Calculated properties

HSEsol gives BaYb2CuO5 (barium ytterbium copper oxide) (Pnma, no. 62) an a-axis lattice constant of 11.924 angstrom, a lattice parameter b of 5.549 angstrom and a lattice parameter c of 6.999 angstrom. As measured, it has a = 12.065, b = 5.615, c = 7.057 Å (diffraction, on the paper's own axes).
revPBE predicts that CaNb2O6 (Pbcn) has an a-axis lattice constant of 15.184 angstrom, a lattice parameter b of 6.020 angstrom and a lattice parameter c of 5.269 angstrom. Experimentally, CaNb2O6 (Pbcn) has a = 14.94, b = 5.73, c = 5.22 Å (single crystal, single-crystal X-ray photographs, on the paper's own axes).
BLYP gives Pd2TiIn (Fm-3m) an a-axis lattice constant of 6.564 angstrom. Measurements on Pd2TiIn (Fm-3m) find a = 6.365 Å.
MS2 predicts that Bi3TeO9B (P63, no. 173) has an a-axis lattice constant of 8.800 angstrom and a lattice parameter c of 5.828 angstrom. In the lab, it shows a = 8.751, c = 5.898 Å (293 K, diffraction).